First-principles data

| Crystal | Space group | Case | Method | Remark | Result | experimental value |
|---|---|---|---|---|---|---|
| Mg3La2Cu | Pmm2, No. 25 | - | rSCAN | - | density of states within about 0.4 eV of the Fermi energy 0.801 states/eV per atom | - |
| WRu2Cu | Fm-3m | - | PET-OMAD-S (machine-learned potential) | - | VRH shear modulus G 90.30 GPa; Young's modulus (Voigt–Reuss–Hill average) 244.3 GPa; single-crystal elastic constant C11 333.4 GPa; single-crystal elastic constant C12 247.7 GPa; single-crystal elastic constant C44 148.0 GPa; ν_H 0.353 | - |
| tetragonal AgGaS2 | - | - | evGW0@r²SCAN | - | theoretical energy band gap 2.31 eV | band gap 2.62 eV (298 K) |
| Ga5AlSb6 | P31m, No. 157 | - | r²SCAN-L | doubtful: it includes the strain energy of another functional's geometry | E_f -0.22 eV/atom | - |
| Ag4Zn2InGa | Cmmm, No. 65 | - | DFT-PBEsol | without LO-TO splitting | highest phonon wavenumber at q = 0 (without LO–TO splitting) 178 cm-1 | - |
| D022 TiAl3 | - | - | DFT (LDA) | - | atomic volume 15.2 Å^3/atom | - |
| Pb2SnS2Se | P3m1 | - | DFT-HSE06 | - | theoretical direct band gap 0.454 eV; directionally averaged hole effective mass (harmonic mean) 0.110 m_e | - |
| Mg2BN2Br | C2/c, No. 15 | under 8 GPa pressure | DFT-r2SCAN | - | longest B–neighbour distance in the first coordination sphere 1.322 Å; ΔV/V_0 -10.80 % | - |
| Cs2SrCl4 | I4/mmm, No. 139 | - | PET-OMat-S (machine-learned potential) | - | E_f -2.37 eV/atom | - |
| HgMoN2 | P63mc, No. 186 | - | DFT-PBEsol | - | density of states within about 0.2 eV of the Fermi energy 0.212 states/eV per atom | - |
| beta-LiAl | Fd-3m, No. 227 | +0.75% biaxial strain parallel to (110) | DFT-r2SCAN | - | theoretical density 1.744 g/cc; mean nearest-neighbor separation 2.748 Å; shortest bond length from Al to its first coordination sphere 2.749 Å; longest Al–neighbour distance in the first coordination sphere 2.768 Å; ε_⊥ (normal to the (110) plane) -0.217 % | unstrained LiAl (δ, cubic, Fd-3m): density 1.725 g/cm³ |
| Y3PdIn2 | P-3m1, No. 164 | - | DFT (LDA) | - | atomic volume 23.3 Å^3/atom | - |
| CrSiTe3 | R-3, No. 148 | uniaxial strain ∥ [1-100]: +0.8% | PET-OMat-S+D3(BJ) (machine-learned potential) | without LO-TO splitting | highest phonon wavenumber at q = 0 (without LO–TO splitting) 499 cm-1 | unstrained CrSiTe3 (R-3): highest zone-centre phonon 518.4 cm⁻¹ (single crystal, high-resolution Raman) |
| Ca2LaSe3 | Immm, No. 71 | - | DFT-HSE06 | - | density of states within about 0.2 eV of the Fermi energy 0.286 states/eV per atom; VRH shear modulus G 35.02 GPa; Young's modulus (Voigt–Reuss–Hill average) 87.42 GPa; ν_H 0.248; aggregate compressional wave velocity V_P 4.713 km/s; transverse sound velocity v_t of the polycrystalline aggregate 2.728 km/s | - |
| TiAuAl | I4mm, No. 107 | - | DFT-r2SCAN | - | E_f -0.47 eV/atom | - |
| La2Mn4AlGa3C2 | I4mm | - | DFT-r2SCAN | - | net magnetic moment μ 0.87 μB per atom | - |
| Ga2ZnSnN4 | Pm, No. 6 | - | DFT-PBEsol | - | Debye characteristic temperature from elastic data 516.2 K | - |
| Ag5Al | P-62m | - | r²SCAN+SOC | - | density of states within about 0.2 eV of the Fermi energy 0.254 states/eV per atom | - |
| alpha-LiAlO2 | R-3m | - | vdW-DF-C09 | - | atomic volume 8.2 Å^3/atom | LiAlO2 (P41212): volume 10.43 Å³/atom (345 K, diffraction) |
| Ba3In2As2P2 | C2, No. 5 | - | MACE-MPA-0+D3(BJ) (machine-learned potential) | - | E_f -0.82 eV/atom | - |
| Ca6ZrSe8 | Fm-3m, No. 225 | under 2 GPa pressure | DFT-HSE06 | - | theoretical direct band gap 2.471 eV | - |
| CdNiC2O6 | R-3, No. 148 | +2% biaxial strain parallel to (0001) | DFT-PBEsol | - | frequency of the lowest Γ-point optical mode (negative values denote imaginary frequencies) 134.1 cm-1 | - |
| zincblende InSb | - | uniaxial strain ∥ [110]: -2% | DFT-HSE06 | doubtful: the k-mesh, or the interpolation on it, may be too coarse | theoretical energy band gap 0.30 eV | unstrained InSb (zincblende, F-43m): band gap 0.17 eV (300 K) |
| InGaSe2 | P21/m, No. 11 | - | DFT-PBEsol | doubtful: it relaxed to a cell whose proportions differ from the given one's by over 8% | atomic volume 29.3 Å^3/atom | - |